Simulation summary

formula; space group; method; remark; magnetic moment [μB/atom]; experiment
MnO6Sr2U; Fm-3m; r2SCAN+U; -; 0.50; -
BiCa6O2Pb; Fm-3m; DFT-r2SCAN; -; 0.00; -
ClGa; Pnma; r2SCAN+rVV10; -; 0.00; -
CoGeTi; F-43m; DFT-r2SCAN; the magnetic order is undecided; 0.33; -
PbHfS3; Pnma; DFT (LDA); -; 0.00; -
LaO3Yb; Pnma; DFT-r2SCAN; -; 0.20; -
BrClCs4Te; I4mm; r2SCAN+rVV10; -; 0.00; -
BiO6ScSr2; P21/c; r2SCANh; -; 0.00; -
F5LiNi2; I41/amd; r2SCAN+U; -; 0.00; -
BrZr; P-6m2; r2SCAN+rVV10; -; 0.00; -
Hg2O; Cmcm; DFT-PBEsol; -; 0.00; -
AlN4NaSi2; Pc; DFT-r2SCAN; -; 0.00; -
Ta2Ni3Ir2Pt; Amm2; DFT-r2SCAN; -; 0.00; -
Ba2F6Mg; P-3m1; r2SCAN0; -; 0.00; -
GaHfTe; P4/nmm; DFT-PBE; -; 0.00; -
Br6Fr2Th; Fm-3m; r2SCAN+rVV10; -; 0.00; -
Cu3Te3Y; R-3; DFT-r2SCAN; -; 0.00; -
Ge2ScZr; Pmc21; DFT-r2SCAN; -; 0.00; -
MnO6Sb2; P42/mnm; r2SCAN+rVV10; -; 0.00; MnO6Sb2 (trigonal chiral layered, P321): saturation moment per atom 0.5444 μB (powder, in a saturating field, 2.4 K, pulsed-field magnetisation)
NaPdSn; I-42m; DFT-r2SCAN; -; 0.00; -
Ag9Ge2IO8; C2/m; DFT-r2SCAN; -; 0.00; -
Ba2I2O; Ibam; DFT-PBE; -; 0.00; -
I3SrTl; Cmcm; DFT-PBE; -; 0.00; -
Os4PbPt5; Cmmm; DFT-PBE; -; 0.00; -